DFT results

When Au3In (Pmmn) is measured, the volume is 17.98 Å³/atom (diffraction). At the r²SCAN+rVV10 level, Au3In (space group P63/mmc) shows an average volume per atom of 18.1 Å³/atom.

At the DFT-r2SCAN level, neutral V(Ni) in NiPtW (space group Pnma, orthorhombic) shows a change in net magnetic moment per vacancy of 0.00 Bohr magnetons.

According to DFT-r2SCAN, CuH3K2 (space group P21/c, monoclinic) has an E_form of -0.19 eV atom⁻¹.

When Cu3Sn (Pmmn) is measured, the density is 8.9 g/cm³ (orthorhombic Cu3Ti type). At the r²SCAN+rVV10 level, epsilon-Cu3Sn (space group Pmmn, orthorhombic) shows a crystal density of 9.29 g/cm3, an E_compound − E_competing phases of 18 meV per atom, a cohesive energy of 3.95 eV atom⁻¹ and an electronic density of states at the Fermi level N(EF) of 0.26 per eV per atom.

At the r²SCAN+rVV10 level, CuLiLu2Se4(001) surface (space group Pm, monoclinic) shows a surface energy of 0.38 J/m^2.

At the DFT-r2SCAN level, As4Ga2SiZn(102) surface (space group I-42m, tetragonal) (remark: on (102), with the saddle 0.68 eV below the gas) shows an energy barrier for dissociating gaseous NH3 on the surface (r²SCAN) of 0.00 eV.

According to r²SCAN+rVV10, AlAs2Cs6Li5Se2Te2 (space group Pccm, orthorhombic) has a crystal density of 4.31 g/cm3, an E_compound − E_competing phases of 15 meV per atom and a cohesive energy of 2.98 eV atom⁻¹.

At the r²SCAN+U level, Ca2Fe6O11 (space group R32) shows a crystal density of 4.40 g/cm3 and an E_compound − E_competing phases of 41 meV per atom.

According to DFT (LDA), the (20-21) surface of γ-MoC (space group P-6m2) has a surface energy of 3.81 J/m^2.

When BaWO4 (I41/a) is measured, the formation enthalpy is -407.7 kcal/mol (298 K). At the r²SCANh level, scheelite-type barium tungstate (space group I41/a, tetragonal) shows an E_form of -2.86 eV atom⁻¹.

According to DFT-r2SCAN, a (001) slab of Co3B (tricobalt boride) (space group Pnma, orthorhombic) has a surface energy of 2.65 J/m^2.

At the DFT-r2SCAN level, LiNbS8W3 (space group P63/mmc, hexagonal) shows an elastic shear modulus of 37 GPa and an elastic modulus of 89 GPa.